Crystal  Space group  Case  Method  Cell volume per atom [A^3/atom]  observed
Sn2Ge3S2Te3  Cm  -1.6% uniaxial strain along [010]  DFT (LDA)  24.8  -
Ge2Bi2Te5  No. 160  -  DFT (LDA)  30.3  -
fcc Ta  -  -  spline MEAM (force field)  19.4  Ta (P-421m): volume 18.41 Å³/atom (diffraction)
fcc Ti  -  -  revPBE  17.8  Ti (P63/mmc): volume 17.64 Å³/atom (diffraction)